Simulation summary

When A15 niobium-germanium is calculated with r2SCAN0, the length of lattice vector a is 5.122 Å. Experiment gives Nb3Ge (Pm-3n) a = 5.143 Å (A15, CVD, unirradiated, about 76 at% Nb, X-ray diffraction).
When MnPt in P4/mmm is calculated with rVV10, the length of lattice vector a is 2.828 Å and the c lattice constant is 3.735 Å. Measurements on it find a = 2.827, c = 3.669 Å (diffraction).
When rock salt lead sulfide is calculated with r2SCAN, the length of lattice vector a is 5.975 Å. Measurements on it find a = 5.93 Å (rock salt, 298 K).
When orthorhombic zinc silicon nitride is calculated with r2SCAN, the length of lattice vector a is 5.229 Å, the lattice constant b is 6.251 Å and the c lattice constant is 5.019 Å. In the lab, ZnSiN2 (Pna21) shows a = 5.246, b = 6.28, c = 5.022 Å (powder XRD, on the paper's own axes).
We ran optB86b-vdW on orthorhombic zinc monoantimonide and found that its length of lattice vector a is 6.242 Å, its lattice constant b is 7.752 Å and its c lattice constant is 8.129 Å. As measured, ZnSb (Pbca) has a = 6.205, b = 7.746, c = 8.103 Å (orthorhombic ZnSb, 300 K, powder XRD, on the paper's own axes).
When KIn(TeO3)2 in Pnma, No. 62 is calculated with LDA, the length of lattice vector a is 12.840 Å, the lattice constant b is 5.841 Å and the c lattice constant is 7.834 Å. Experimentally, KIn(TeO3)2 (Pnma) has a = 13.304, b = 5.834, c = 8.251 Å (298 K, diffraction, on the paper's own axes).
When tetragonal Heusler Rh2FeSn is calculated with B3LYP, the length of lattice vector a is 4.213 Å and the c lattice constant is 7.013 Å. In experiments on Rh2FeSn (I4/mmm), a = 4.15, c = 6.91 Å.
When fluorite-type lanthanum dihydride is calculated with SCAN, the length of lattice vector a is 5.656 Å. When it is measured, a = 5.663 Å (fluorite).
We ran HSE06 on Bi7O5F11 in C2, No. 5 (remark: it relaxed far from the starting structure) and found that its length of lattice vector a is 13.592 Å, its lattice constant b is 5.619 Å, its c lattice constant is 9.204 Å and its lattice angle β is 96.01 °. Measurements on Bi7O5F11 (C2) find a = 13.524, b = 5.529, c = 9.189 Å (293 K, powder X-ray diffraction, on the paper's own axes).
When K3Mo10O30 in C2/m is calculated with r2SCAN0, the length of lattice vector a is 18.449 Å, the lattice constant b is 7.481 Å, the c lattice constant is 9.973 Å and the lattice angle β is 119.08 °.
We ran PBE on zirconium trisulfide in P21/m, No. 11 and found that its length of lattice vector a is 5.194 Å, its lattice constant b is 3.650 Å, its c lattice constant is 9.900 Å and its lattice angle β is 95.23 °. Experiment gives it a = 5.124, b = 3.624, c = 8.98 Å (diffraction, on the paper's own axes).
When cubic calcium zirconate is calculated with vdW-DF3-opt2, the length of lattice vector a is 4.111 Å. Experiment gives it a = 4.02 Å (diffraction).
We ran r2SCAN on potassium tetracyanozincate in Fd-3m, No. 227 and found that its length of lattice vector a is 12.508 Å. In the lab, it shows a = 12.54 Å (spinel).
We ran r2SCAN+D3 on Ti2CS in P63/mmc and found that its length of lattice vector a is 3.185 Å and its c lattice constant is 11.165 Å. Measurements on Ti2CS (P63/mmc) find a = 3.216, c = 11.22 Å (211 MAX phase).
We ran revPBE+D3 on α-bismuth triborate in C2, No. 5 and found that its length of lattice vector a is 7.262 Å, its lattice constant b is 4.881 Å, its c lattice constant is 6.536 Å and its lattice angle β is 104.88 °. In experiments on BiB3O6 (C2), a = 7.12, b = 4.995, c = 6.508 Å (four-circle X-ray diffraction, on the paper's own axes).
We ran BEEF-vdW on cubic Laves phase LuIr2 and found that its length of lattice vector a is 7.539 Å. As measured, it has a = 7.443 Å (diffraction).
When C15 CaAl2 is calculated with OFR2, the length of lattice vector a is 7.942 Å. In the lab, it shows a = 8.038 Å (Cu2Mg type).
When ytterbium dialuminide in Fd-3m, No. 227 is calculated with PBEsol, the length of lattice vector a is 7.787 Å. When it is measured, a = 7.884 Å (powder XRD).
When anti-NiAs-type chromium monohydride is calculated with r2SCAN+D4, the length of lattice vector a is 2.802 Å and the c lattice constant is 4.519 Å. Experimentally, it has a = 2.719, c = 4.433 Å (powder, 8 K, neutron diffraction).
We ran SCAN on lanthanum tritelluride in Cmcm, No. 63 and found that its length of lattice vector a is 4.396 Å, its lattice constant b is 27.224 Å and its c lattice constant is 4.396 Å. Experimentally, LaTe3 (Cmcm) has a = 4.404, c = 4.421 Å (single crystal, synchrotron X-ray diffraction, on the paper's own axes).
We ran B3LYP on Cu2CdSiS4 in Pmn21 and found that its length of lattice vector a is 7.753 Å, its lattice constant b is 6.629 Å and its c lattice constant is 6.365 Å. Experimentally, it has a = 7.609, b = 6.481, c = 6.249 Å (single crystal, 296 K, single-crystal XRD, on the paper's own axes).
We ran RPBE on Ba3GeS5 in Pnma and found that its length of lattice vector a is 12.463 Å, its lattice constant b is 9.686 Å and its c lattice constant is 8.938 Å. When it is measured, a = 12.053, b = 9.55, c = 8.598 Å (296 K, diffraction, on the paper's own axes).
We ran r2SCANh on rock salt europium selenide and found that its length of lattice vector a is 6.177 Å. In the lab, it shows a = 6.191 Å (298 K).
When lawsonite (CaAl2Si2O7(OH)2·H2O) in Cmcm, No. 63 is calculated with PBE0, the length of lattice vector a is 5.832 Å, the lattice constant b is 8.837 Å and the c lattice constant is 13.123 Å. As measured, it has a = 5.852, b = 8.797, c = 13.126 Å (296 K, diffraction, on the paper's own axes).
When NaCl-type potassium bromide is calculated with r2SCAN+rVV10, the length of lattice vector a is 6.540 Å. In experiments on it, a = 6.59 Å (rock salt, single crystal, X-ray diffraction).
We ran r2SCAN on BaV2O5(SeO3) in Pnma and found that its length of lattice vector a is 14.051 Å, its lattice constant b is 5.366 Å and its c lattice constant is 9.020 Å. As measured, it has a = 13.929, b = 5.379, c = 8.985 Å (296 K, diffraction, on the paper's own axes).
We ran rev-vdW-DF2 on Zr2Ga in I4/mcm and found that its length of lattice vector a is 6.672 Å and its c lattice constant is 5.417 Å. In experiments on Zr2Ga (I4/mcm), a = 6.712, c = 5.443 Å (CuAl2 type).
We ran PBEsol on cerium monosilicide in Pnma, No. 62 and found that its length of lattice vector a is 8.113 Å, its lattice constant b is 3.838 Å and its c lattice constant is 5.738 Å. In experiments on it, a = 8.3, b = 3.955, c = 5.952 Å (diffraction, on the paper's own axes).
When gamma-silicon nitride in Fd-3m, No. 227 is calculated with HSE06+D3, the length of lattice vector a is 7.658 Å. Experimentally, it has a = 7.734 Å (γ (cubic spinel), synchrotron radiation).
We ran HSE06+D3 on Ba9SrTi10O30 in P4, No. 75 and found that its length of lattice vector a is 8.776 Å and its c lattice constant is 7.980 Å.
We ran HSEsol on delta-tantalum nitride in Fm-3m, No. 225 and found that its length of lattice vector a is 4.356 Å. When TaN (Fm-3m) is measured, a = 4.33 Å (cubic).
When TlTaS3 in Pnma, No. 62 is calculated with PBEsol, the length of lattice vector a is 9.139 Å, the lattice constant b is 3.464 Å and the c lattice constant is 14.152 Å. Measurements on it find a = 9.228, b = 3.503, c = 14.209 Å (diffraction, on the paper's own axes).